First-principles data

DFT-HSE06 predicts that Al4GeO8 in C2/m, #12 has a formation energy of -2.81 eV per atom.
DFT-r2SCAN gives BaIr2Sb2 in P21/m a formation energy of -0.58 eV per atom.
DFT-r2SCAN gives Au3Dy3P4 in I-43d, #220 a formation energy of -0.91 eV per atom.
DFT-r2SCAN gives Ta3W13 in Pm-3m, #221 a formation energy of -0.07 eV per atom.
DFT-r2SCAN gives Ca16O32PtSi7 in Cm, #8 a formation energy of -3.13 eV per atom.
DFT-r2SCAN gives CaPb3Te4 in Cmmm, #65 a formation energy of -0.85 eV per atom.
DFT-r2SCAN gives CrMoP2 in P6_3/mmc, #194 a formation energy of -0.63 eV per atom.
r2SCAN+U predicts that AgCe4F24Na4Rb7 in P1, #1 has a formation energy of -3.43 eV per atom.
r2SCAN0 gives AgMg15Si8O32 in C2/m a formation energy of -2.95 eV per atom.
r2SCAN+U+rVV10 gives Cl8Cs3Mn2 in R-3m, #166 a formation energy of -1.82 eV per atom.
DFT-r2SCAN predicts that Ruddlesden-Popper CoNdO4Sr in I4mm, #107 has a formation energy of -2.69 eV per atom.
r2SCAN+rVV10 predicts that IrLi4 in P4/mcc, #124 has a formation energy of -0.03 eV per atom.
vdW-DF-cx predicts that PtTe in R-3m has a formation energy of -0.31 eV per atom.
DFT-r2SCAN predicts that Hg3Pd2Sc3 in P-62m, #189 has a formation energy of -0.66 eV per atom.
r2SCAN+rVV10 gives GaGe6Te8 in R-3, #148 a formation energy of 0.00 eV per atom.
r2SCAN+rVV10 gives Sn2Te3 in R-3m, #166 a formation energy of -0.23 eV per atom.
DFT-r2SCAN gives Ba7CaBi16O48 in P-31m a formation energy of -1.48 eV per atom.
DFT-r2SCAN gives PdRb6Si2 in R-3m, #166 a formation energy of 0.10 eV per atom.
DFT-r2SCAN predicts that L21 InNi2Sc has a formation energy of -0.46 eV per atom.
DFT (LDA) gives GePb31Se32 in R3m, #160 a formation energy of -0.51 eV per atom.
DFT-r2SCAN gives Tm3RuZn2 in P-3m1 a formation energy of -0.48 eV per atom.
r2SCAN+rVV10 gives tin selenohypodiphosphate in P2_1/c, #14 a formation energy of -0.29 eV per atom.
DFT-HSE06 predicts that ClHg27S26 in F-43m, #216 has a formation energy of -0.25 eV per atom.
r2SCAN+rVV10 predicts that Sr2Sb2O7 in Imma has a formation energy of -2.40 eV per atom.
DFT-r2SCAN gives Fe8Hf3Nb in P3m1, #156 a formation energy of -0.19 eV per atom.
HSE06+D3 gives HgTe3Zn2 in Imm2, #44 a formation energy of -0.41 eV per atom.
DFT-r2SCAN predicts that strontium hafnate in R-3, #148 has a formation energy of -3.57 eV per atom. Experimentally, SrHfO3 (Pnma) has a formation enthalpy of -3.697 eV/atom (298 K, Kubaschewski's thermochemical tables).
DFT-r2SCAN gives NiPdGe in P4/nmm a formation energy of -0.44 eV per atom.
DFT-r2SCAN predicts that brownmillerite-type AlCa2MnO5 has a formation energy of -2.98 eV per atom.
HSEsol gives Ag8Ga7Mg16SbTe32 in I-42m, #121 (spin-unpolarized) a formation energy of -0.65 eV per atom.
r2SCANh gives MoIn3Al8Sb12 in P1 a formation energy of -0.17 eV per atom.
DFT-r2SCAN predicts that CaCdP2Sr in Cmc2_1, #36 has a formation energy of -1.12 eV per atom.